Simulation summary

the Bethe-Salpeter equation (on r2SCAN's bands) gives ScGe2F7 [C2, #5] a BSE-calculated electron–hole binding energy of the lowest-lying spin-singlet exciton of 1.488 eV, a first bright exciton's total oscillator strength of 0.17 per nm³ and an E(S1) − E(T1) of 1225.1 meV.
the Bethe-Salpeter equation (on r2SCAN's bands) predicts that L-Mg2NF (gap: HSE06) has a BSE-calculated electron–hole binding energy of the lowest-lying spin-singlet exciton of 0.368 eV, an energy of the first bright exciton relative to the lowest singlet exciton of 0.000 meV, a first bright exciton's total oscillator strength of 0.66 per nm³, a polarization-maximized oscillator strength of the lowest bright excitonic transition of 2.0 per nm³ and an E(S1) − E(T1) of 50.6 meV.
the Bethe-Salpeter equation (on r2SCAN's bands) gives RbO2H [Cmc2_1, #36] a BSE-calculated electron–hole binding energy of the lowest-lying spin-singlet exciton of 3.084 eV, an energy of the first bright exciton relative to the lowest singlet exciton of 1152 meV, a first bright exciton's total oscillator strength of 0.18 per nm³, a polarization-maximized oscillator strength of the lowest bright excitonic transition of 0.5 per nm³ and a lowest-exciton singlet-triplet energy gap ΔEST of 1173.7 meV.
the Bethe-Salpeter equation (on r2SCAN's bands) predicts that Rb2TlBiF6 [I4/m, #87] has a BSE-calculated electron–hole binding energy of the lowest-lying spin-singlet exciton of 0.953 eV, an energy of the first bright exciton relative to the lowest singlet exciton of 0.000 meV, a first bright exciton's total oscillator strength of 3.21 per nm³, a polarization-maximized oscillator strength of the lowest bright excitonic transition of 9.6 per nm³ and an E(S1) − E(T1) of 594.2 meV.
the Bethe-Salpeter equation (on r2SCAN's bands) predicts that Cs2InNbS4 [I-42m, #121] has a BSE-calculated electron–hole binding energy of the lowest-lying spin-singlet exciton of 0.783 eV and an E(S1) − E(T1) of 78.7 meV.
the Bethe-Salpeter equation (on r2SCAN's bands) predicts that double perovskite Ba2CaMoO6 has a BSE-calculated electron–hole binding energy of the lowest-lying spin-singlet exciton of 0.982 eV, an energy of the first bright exciton relative to the lowest singlet exciton of 560 meV, a first bright exciton's total oscillator strength of 1.25 per nm³ and an E(S1) − E(T1) of 333.9 meV.
the Bethe-Salpeter equation (on r2SCAN's bands) predicts that Ca3C3Cl2 [Cmcm, #63] has a BSE-calculated electron–hole binding energy of the lowest-lying spin-singlet exciton of 0.507 eV, an energy of the first bright exciton relative to the lowest singlet exciton of 279 meV, a first bright exciton's total oscillator strength of 0.68 per nm³, a polarization-maximized oscillator strength of the lowest bright excitonic transition of 2.0 per nm³ and an E(S1) − E(T1) of 89.7 meV.
the Bethe-Salpeter equation (on r2SCAN's bands) predicts that Hg(NH2)Cl [Pmma, #51] has a BSE-calculated electron–hole binding energy of the lowest-lying spin-singlet exciton of 0.491 eV and an E(first non-dark singlet) − E(S1) of 389 meV.
Measurements on TiO2 (I41/amd) find an exciton binding of 0.18 eV (for the direct exciton, relative to the direct gap, at 20 K, by photoemission and ellipsometry, on an n-doped single crystal). the Bethe-Salpeter equation (on r2SCAN's bands) predicts that anatase TiO2 [I41/amd] has a BSE-calculated electron–hole binding energy of the lowest-lying spin-singlet exciton of 0.268 eV, an energy of the first bright exciton relative to the lowest singlet exciton of 0.000 meV, a first bright exciton's total oscillator strength of 3.15 per nm³, a polarization-maximized oscillator strength of the lowest bright excitonic transition of 4.7 per nm³ and an E(S1) − E(T1) of 14.0 meV.
the Bethe-Salpeter equation (on r2SCAN's bands) gives CsPtBr3 [C2/m, #12] a BSE-calculated electron–hole binding energy of the lowest-lying spin-singlet exciton of 1.476 eV, an energy of the first bright exciton relative to the lowest singlet exciton of 1394 meV and an E(S1) − E(T1) of 505.2 meV.
the Bethe-Salpeter equation (on r2SCAN's bands) predicts that Sr2RuH6 [Fm-3m, #225] has a BSE-calculated electron–hole binding energy of the lowest-lying spin-singlet exciton of 1.012 eV and an E(S1) − E(T1) of 235.6 meV.
the Bethe-Salpeter equation (on r2SCAN's bands) predicts that TlF-I has a BSE-calculated electron–hole binding energy of the lowest-lying spin-singlet exciton of 0.302 eV, an energy of the first bright exciton relative to the lowest singlet exciton of 0.000 meV and a first bright exciton's total oscillator strength of 5.91 per nm³.
the Bethe-Salpeter equation (on r2SCAN's bands) predicts that Sillén X1 phase BaBiO2Br has a BSE-calculated electron–hole binding energy of the lowest-lying spin-singlet exciton of 0.750 eV, an energy of the first bright exciton relative to the lowest singlet exciton of 384 meV, a first bright exciton's total oscillator strength of 1.23 per nm³, a polarization-maximized oscillator strength of the lowest bright excitonic transition of 3.7 per nm³ and an E(S1) − E(T1) of 203.6 meV.
the Bethe-Salpeter equation (on r2SCAN's bands) predicts that CsHg2ScCl6 [I-4m2, #119] has a BSE-calculated electron–hole binding energy of the lowest-lying spin-singlet exciton of 0.707 eV, an energy of the first bright exciton relative to the lowest singlet exciton of 0.000 meV, a first bright exciton's total oscillator strength of 0.88 per nm³, a polarization-maximized oscillator strength of the lowest bright excitonic transition of 2.6 per nm³ and an E(S1) − E(T1) of 666.9 meV.
the Bethe-Salpeter equation (on r2SCAN's bands) gives Cs2CuHCl6 [I4/mmm, #139] a BSE-calculated electron–hole binding energy of the lowest-lying spin-singlet exciton of 1.411 eV, an energy of the first bright exciton relative to the lowest singlet exciton of 787 meV, an E(first non-dark singlet) − E(S1) of 708 meV and an E(S1) − E(T1) of 274.8 meV.
the Bethe-Salpeter equation (on r2SCAN's bands) predicts that RbAgCrO4 [P3m1, #156] has a BSE-calculated electron–hole binding energy of the lowest-lying spin-singlet exciton of 1.044 eV, an energy of the first bright exciton relative to the lowest singlet exciton of 204 meV, an E(first non-dark singlet) − E(S1) of 77 meV, a first bright exciton's total oscillator strength of 0.24 per nm³, a polarization-maximized oscillator strength of the lowest bright excitonic transition of 0.4 per nm³ and an E(S1) − E(T1) of 294.0 meV.
the Bethe-Salpeter equation (on r2SCAN's bands) gives GaSnO(BO3) [Pmn2_1, #31] (gap: G0W0) a BSE-calculated electron–hole binding energy of the lowest-lying spin-singlet exciton of 0.719 eV, an energy of the first bright exciton relative to the lowest singlet exciton of 0.000 meV, an E(first non-dark singlet) − E(S1) of 0.000 meV, a first bright exciton's total oscillator strength of 4.33 per nm³, a polarization-maximized oscillator strength of the lowest bright excitonic transition of 13.0 per nm³ and an E(S1) − E(T1) of 483.9 meV.
the Bethe-Salpeter equation (on r2SCAN's bands) predicts that CdBrCl [Pnma, #62] has a BSE-calculated electron–hole binding energy of the lowest-lying spin-singlet exciton of 0.412 eV, an energy of the first bright exciton relative to the lowest singlet exciton of 70 meV, a first bright exciton's total oscillator strength of 0.59 per nm³ and a polarization-maximized oscillator strength of the lowest bright excitonic transition of 1.8 per nm³.
the Bethe-Salpeter equation (on r2SCAN's bands) gives P2O3S2 [C2] (gap: G0W0) a BSE-calculated electron–hole binding energy of the lowest-lying spin-singlet exciton of 1.711 eV, an energy of the first bright exciton relative to the lowest singlet exciton of 208 meV, an E(first non-dark singlet) − E(S1) of 0.000 meV, a first bright exciton's total oscillator strength of 0.21 per nm³, a polarization-maximized oscillator strength of the lowest bright excitonic transition of 0.6 per nm³ and an E(S1) − E(T1) of 743.7 meV.
the Bethe-Salpeter equation (on r2SCAN's bands) predicts that La2O2Te [I4/mmm] (gap: HSE06) has a BSE-calculated electron–hole binding energy of the lowest-lying spin-singlet exciton of 0.294 eV, an energy of the first bright exciton relative to the lowest singlet exciton of 0.000 meV, an E(first non-dark singlet) − E(S1) of 0.000 meV, a first bright exciton's total oscillator strength of 1.69 per nm³, a polarization-maximized oscillator strength of the lowest bright excitonic transition of 2.5 per nm³ and an E(S1) − E(T1) of 37.1 meV.
the Bethe-Salpeter equation (on r2SCAN's bands) predicts that RbCuSe [Cmcm, #63] has a BSE-calculated electron–hole binding energy of the lowest-lying spin-singlet exciton of 0.677 eV, an energy of the first bright exciton relative to the lowest singlet exciton of 0.000 meV, a first bright exciton's total oscillator strength of 2.72 per nm³, a polarization-maximized oscillator strength of the lowest bright excitonic transition of 8.2 per nm³ and an E(S1) − E(T1) of 76.9 meV.
the Bethe-Salpeter equation (on r2SCAN's bands) predicts that SbF3 [Ama2, #40] has a BSE-calculated electron–hole binding energy of the lowest-lying spin-singlet exciton of 1.465 eV, an energy of the first bright exciton relative to the lowest singlet exciton of 0.000 meV, a first bright exciton's total oscillator strength of 9.23 per nm³, a polarization-maximized oscillator strength of the lowest bright excitonic transition of 27.7 per nm³ and an E(S1) − E(T1) of 1101.8 meV.
the Bethe-Salpeter equation (on r2SCAN's bands) predicts that Rb2Ge2Si2O7 [P-3m1] has a BSE-calculated electron–hole binding energy of the lowest-lying spin-singlet exciton of 0.941 eV, an energy of the first bright exciton relative to the lowest singlet exciton of 0.000 meV, an E(first non-dark singlet) − E(S1) of 0.000 meV, a first bright exciton's total oscillator strength of 7.12 per nm³, a polarization-maximized oscillator strength of the lowest bright excitonic transition of 10.7 per nm³ and an E(S1) − E(T1) of 882.4 meV.
the Bethe-Salpeter equation (on r2SCAN's bands) predicts that CsSn2F5 [Fmm2, #42] has a BSE-calculated electron–hole binding energy of the lowest-lying spin-singlet exciton of 0.916 eV, an energy of the first bright exciton relative to the lowest singlet exciton of 0.000 meV, a first bright exciton's total oscillator strength of 2.75 per nm³, a polarization-maximized oscillator strength of the lowest bright excitonic transition of 8.3 per nm³ and an E(S1) − E(T1) of 1058.6 meV.
the Bethe-Salpeter equation (on r2SCAN's bands) predicts that GaAsO4 [I-4, #82] (gap: G0W0) has a BSE-calculated electron–hole binding energy of the lowest-lying spin-singlet exciton of 1.373 eV, an energy of the first bright exciton relative to the lowest singlet exciton of 469 meV, an E(first non-dark singlet) − E(S1) of 0.000 meV, a first bright exciton's total oscillator strength of 3.15 per nm³, a polarization-maximized oscillator strength of the lowest bright excitonic transition of 9.5 per nm³ and an E(S1) − E(T1) of 444.6 meV.
the Bethe-Salpeter equation (on r2SCAN's bands) predicts that KSbCl4 [Ama2, #40] has a BSE-calculated electron–hole binding energy of the lowest-lying spin-singlet exciton of 0.987 eV, an energy of the first bright exciton relative to the lowest singlet exciton of 0.000 meV, a first bright exciton's total oscillator strength of 0.25 per nm³, a polarization-maximized oscillator strength of the lowest bright excitonic transition of 0.8 per nm³ and an E(S1) − E(T1) of 710.4 meV.
the Bethe-Salpeter equation (on r2SCAN's bands) gives TiGe2OF6 [C2] a BSE-calculated electron–hole binding energy of the lowest-lying spin-singlet exciton of 3.068 eV, an energy of the first bright exciton relative to the lowest singlet exciton of 1845 meV, a first bright exciton's total oscillator strength of 0.43 per nm³ and an E(S1) − E(T1) of 230.4 meV.
the Bethe-Salpeter equation (on r2SCAN's bands) predicts that Ba2PbO3 [Cm, #8] has a BSE-calculated electron–hole binding energy of the lowest-lying spin-singlet exciton of 0.563 eV, an energy of the first bright exciton relative to the lowest singlet exciton of 0.000 meV, a first bright exciton's total oscillator strength of 1.77 per nm³, a polarization-maximized oscillator strength of the lowest bright excitonic transition of 5.3 per nm³ and an E(S1) − E(T1) of 256.8 meV.
the Bethe-Salpeter equation (on r2SCAN's bands) predicts that GeSF2 [Cmc2_1, #36] has a BSE-calculated electron–hole binding energy of the lowest-lying spin-singlet exciton of 1.995 eV, an energy of the first bright exciton relative to the lowest singlet exciton of 1543 meV, a first bright exciton's total oscillator strength of 5.98 per nm³, a polarization-maximized oscillator strength of the lowest bright excitonic transition of 18.0 per nm³ and an E(S1) − E(T1) of 380.8 meV.
the Bethe-Salpeter equation (on r2SCAN's bands) predicts that YScS2I2 [Pmm2] has a BSE-calculated electron–hole binding energy of the lowest-lying spin-singlet exciton of 0.310 eV, an energy of the first bright exciton relative to the lowest singlet exciton of 0.000 meV, a first bright exciton's total oscillator strength of 0.17 per nm³, a polarization-maximized oscillator strength of the lowest bright excitonic transition of 0.5 per nm³ and an E(S1) − E(T1) of 39.3 meV.
the Bethe-Salpeter equation (on r2SCAN's bands) gives Cs2PbCl6 [Fm-3m] a BSE-calculated electron–hole binding energy of the lowest-lying spin-singlet exciton of 0.999 eV, an energy of the first bright exciton relative to the lowest singlet exciton of 413 meV, a first bright exciton's total oscillator strength of 0.63 per nm³ and an E(S1) − E(T1) of 202.4 meV.
the Bethe-Salpeter equation (on r2SCAN's bands) predicts that SrMgH2F2 [Cmc2_1, #36] has a BSE-calculated electron–hole binding energy of the lowest-lying spin-singlet exciton of 0.877 eV, an energy of the first bright exciton relative to the lowest singlet exciton of 701 meV, a first bright exciton's total oscillator strength of 0.95 per nm³, a polarization-maximized oscillator strength of the lowest bright excitonic transition of 2.8 per nm³ and an E(S1) − E(T1) of 291.1 meV.